Computed values

orthorhombic Sb2S3
functional: rev-vdW-DF2
energy of formation: -0.32 eV per atom
experiment: formation enthalpy -141.8 kJ/mol (298 K)

cubic GaCoFe2 in F-43m, No. 216
functional: r2SCAN+rVV10
energy of formation: -0.13 eV per atom

kagome Sn2Fe3
functional: r2SCAN+D4
energy of formation: 0.05 eV per atom

monoclinic Pb2KCl5 in P21/c, No. 14
functional: DFT-LDA
energy of formation: -1.55 eV per atom

orthorhombic SnSe in Pnma, No. 62
functional: B3LYP
energy of formation: -0.44 eV per atom
experiment: formation enthalpy -94.1 kJ/mol (298 K)

monoclinic GdCd4O10B3 in Cm, No. 8
functional: r²SCAN
energy of formation: -2.21 eV per atom

tetragonal Pb2CsBr5 in I4/mcm, No. 140
functional: r²SCAN
energy of formation: -1.35 eV per atom

monazite NdPO4
functional: LAK
energy of formation: -3.29 eV per atom
experiment: formation enthalpy -1965 kJ/mol (monazite, powder, 298.15 K, high temperature drop solution calorimetry)

ferroselite (FeSe2)
functional: optB88-vdW
energy of formation: -0.39 eV per atom
experiment: formation enthalpy -108.7 kJ/mol, or -0.37553 eV/atom (298 K)

O3-CoLiO2
functional: r2SCAN0
energy of formation: -1.88 eV per atom
experiment: formation enthalpy -679.6 kJ/mol (powder, 300 K)

KCu4AsS4 in P21
functional: MS2
energy of formation: -0.35 eV per atom

ZnWO4 in P2/c
functional: r2SCAN0
energy of formation: -2.11 eV per atom
experiment: formation enthalpy -293 kcal/mol (298 K)

C15 YFe2 in Fd-3m
functional: revPBE
energy of formation: -0.06 eV per atom

rock salt ThS, r2SCAN-optimized structure
functional: RPA
energy of formation: -1.77 eV per atom
experiment: formation enthalpy -399.6 kJ/mol (cubic, 298 K)

o-SiP
functional: GGA-PBE
energy of formation: -0.17 eV per atom
experiment: formation enthalpy -61.9 kJ/mol (298 K)

orthorhombic MnBaF4 in Cmc21, No. 36
functional: r2SCAN+U
energy of formation: -3.58 eV per atom

epsilon-SnCu3 in Cmcm, No. 63
functional: LAK
energy of formation: 0.08 eV per atom
experiment: SnCu3 (orthorhombic Cu3Ti type, Pmmn): formation enthalpy -32.8 kJ/mol

CuP2 in P21/c
functional: SCAN
energy of formation: -0.16 eV per atom
experiment: formation enthalpy -29 kcal/mol (298 K)

cubic Cr3Si in Pm-3n, No. 223
functional: PBE+D3
energy of formation: -0.41 eV per atom
experiment: formation enthalpy -30 kcal/mol (298 K)

Heusler Rh2MnSn in Fm-3m
functional: SCAN
energy of formation: -0.57 eV per atom

orthorhombic MnSO4 in Cmcm, No. 63
functional: BLYP
energy of formation: -1.37 eV per atom
experiment: formation enthalpy -1066 kJ/mol (orthorhombic, 298 K)

LaRhO3 in Pnma
functional: DFT-LDA
energy of formation: -2.46 eV per atom

trigonal Ag2RbSbS4 in P3221, No. 154
functional: vdW-DF-cx
energy of formation: -0.38 eV per atom

MoPt2-type Pt2V
functional: HSE06+D3
energy of formation: -0.72 eV per atom
experiment: formation enthalpy -111.6 kJ/mol (direct synthesis calorimetry at 1473 K)